First-principles data

crystal & space group & system & functional & remark & result & experiment \\
\hline
calcium silver phosphide (CaAg$_4$P$_2$) & Cmmm & -1.6% biaxial strain in the (001) plane & HSE & - & calculated band gap 0.00 eV & - \\
gallium(I) chloride & Cmcm & -0.8% uniaxial strain along [001] & r2SCAN+D3(BJ) & doubtful: it relaxed to a cell whose proportions differ from the given one's by over 8% & volume 25.2 Å³/atom & - \\
In5GaN6 & P2/m & - & TASK & - & calculated band gap 0.90 eV & - \\
yttrium lutetium zirconium phosphide (YLu$_3$Zr$_2$P$_6$) & Amm2 & +1.5% biaxial strain in the (010) plane, other dimensions held & r²SCAN & - & lowest optical phonon at the zone centre (negative if imaginary) 79.92 cm⁻¹ & - \\
CaF2-type nickel disilicide & - & +2.25% biaxial strain in the (110) plane, other dimensions held & MACE-MPA-0 (machine-learned potential) & - & lowest optical phonon at the zone centre (negative if imaginary) 233.5 cm⁻¹ & - \\
gamma titanium monoaluminide & - & -3% uniaxial strain along [001], other dimensions held & r²SCAN & - & mean distance to the nearest neighbour 2.798 Å; shortest distance from Al to its first shell of neighbours 2.798 Å; longest distance from Al to its first shell of neighbours 2.814 Å & - \\
Cs$_2$PbZn$_2$Se$_3$S & Cm & - & HSE & - & calculated smallest direct gap 2.359 eV & - \\
MoWAl & Cmcm & - & PET-OMat-S (machine-learned potential) & - & shear modulus (Hill average) 82.97 GPa; Young's modulus (Hill average) 218.5 GPa; Poisson's ratio (Hill average) 0.317; longitudinal speed of sound in a polycrystal 5.342 km/s; transverse speed of sound in a polycrystal 2.768 km/s; elastic Debye temperature 368.5 K & - \\
CZSiS & Pmn2$_1$ & -0.75% biaxial strain in the (001) plane & r²SCAN & - & longest distance from Cu to its first shell of neighbours 2.294 Å; strain normal to the (001) plane 0.439 % & - \\
Ga$_3$AlNAs$_3$ & Pmm2 & - & r²SCAN & - & calculated smallest direct gap 0.498 eV & - \\
HfTiNS & R3m & - & r²SCAN & - & energy of formation -1.69 eV/atom & - \\
Ca2Ni3Au & R-3m & - & PET-OMat-S (machine-learned potential) & without LO-TO splitting & top optical phonon 225 cm-1 & - \\
Ba2MgInAu4Zn4 & C2/m & - & MACE-MPA-0 (machine-learned potential) & - & shear modulus (Hill average) 19.77 GPa; Young's modulus (Hill average) 52.13 GPa; highest zone-centre vibration of the computed cell 187.9 cm⁻¹; energy of mixing from BaMgAu2Zn2 and BaInAu2Zn2 in the P-3m1 structure -0.416 meV/atom; Poisson's ratio (Hill average) 0.319; longitudinal speed of sound in a polycrystal 2.925 km/s & - \\
TaRhSn intermetallic & F-43m & - & r²SCAN & - & Poisson's ratio (Hill average) 0.316; longitudinal speed of sound in a polycrystal 4.966 km/s; transverse speed of sound in a polycrystal 2.575 km/s; elastic Debye temperature 318.9 K & - \\
cesium potassium gallium iodide (Cs$_2$K$_2$GaI$_5$) & C2 & - & PET-MAD-S 1.6 (machine-learned potential) & - & energy of formation -1.55 eV/atom & - \\
BaRh$_2$Sn intermetallic & R-3m & - & GGA-PBEsol & - & density of states within about 0.2 eV of the Fermi level 0.721 states/eV per atom; mean Fermi velocity 4.089 10⁵ m/s; Drude plasma energy (mean over directions) 4.339 eV; Drude plasma energy (in the basal plane) 5.209 eV; Drude plasma energy (along c) 1.488 eV; resistivity times mean free path, ρλ (mean over directions) 13.61 10⁻¹⁶ Ω m² & - \\
zinc fluorozirconate & R-3 & +1.6% uniaxial strain along [0001] & GGA-PBEsol & without LO-TO splitting & top optical phonon 650 cm-1 & - \\
GeSi$_2$ & Imma & -3% biaxial strain in the (001) plane, other dimensions held & HSE & - & calculated smallest direct gap 1.512 eV & - \\
Cu3Au-type HfPt$_3$ & - & - & DFT-LDA & - & lowest optical phonon at the zone centre (negative if imaginary) 119.6 cm⁻¹ & - \\
Mn5Si & Cmmm & - & PET-OMat-S (machine-learned potential) & - & energy of formation -0.21 eV/atom & - \\
Ca2FeAgO6 & R-3 & on the lattice of Sr2FeAgO6 & PBEsol+SOC & - & net moment 0.34 μB/atom & - \\
CuZrGe & I4/mmm & - & PET-OMat-S (machine-learned potential) & - & energy of formation -0.58 eV/atom & - \\
aluminium oxide & R3m & - & HSE06+BSE & - & binding energy of the lowest direct exciton 0.513 eV; energy of the lowest bright exciton 5.527 eV; refractive index at 589 nm with excitons 1.765 & Al2O3 (R-3c): exciton binding = 0.13 eV (from a model of the critical points, by vacuum ultraviolet spectroscopy); Al2O3 (sapphire, R-3c): refractive index = 1.76 (birefringent) \\
calcium zinc mercury arsenide (Ca$_4$Zn$_3$HgAs$_4$) & P1 & - & DFT-LDA & - & mean electron mass 0.31 m_e & - \\
cadmium mercury magnesium telluride (CdHg$_2$Mg$_2$Te$_5$) & R3m & - & r²SCAN & - & volume 34.8 Å³/atom & - \\
Sn$_3$GeSi$_6$ & R3m & - & GGA-PBEsol & - & lowest optical phonon at the zone centre (negative if imaginary) 39.83 cm⁻¹ & - \\
zinc-blende mercuric telluride & - & - & GGA-PBEsol & without LO-TO splitting & top optical phonon 109 cm-1 & HgTe (zinc blende, F-43m): highest zone-centre phonon = 116 cm⁻¹ (film, 1.5 K, resonant Raman scattering) \\
TaPd6Al & P4/mmm & - & HSE & - & calculated band gap 0.00 eV & - \\
Al4SnSb2Te & I-42m & - & PBEsol+D3(BJ) & - & energy of formation -0.01 eV/atom & - \\
NaBaCaAgBr6 & R3 & - & GGA-PBEsol & - & mean electron mass 0.35 m_e & - \\
Fe & Fm-3m & at 5 GPa & PET-OMAD-S (machine-learned potential) & - & shear modulus (Hill average) 210.4 GPa; Young's modulus (Hill average) 519.7 GPa; elastic constant C11 530.7 GPa; elastic constant C12 224.6 GPa; elastic constant C44 260.5 GPa; Poisson's ratio (Hill average) 0.235 & Fe (Im-3m) at ambient pressure: shear modulus = 81.6 GPa (293 K, soft); Fe (α, Im-3m) at ambient pressure: Poisson's ratio = 0.29 (298 K); Fe (α, bcc, Im-3m) at ambient pressure: Young's modulus = 207 GPa (298 K) \\
InGa$_2$BP$_3$Sb & Amm2 & - & AM05 & - & energy of formation -0.13 eV/atom & - \\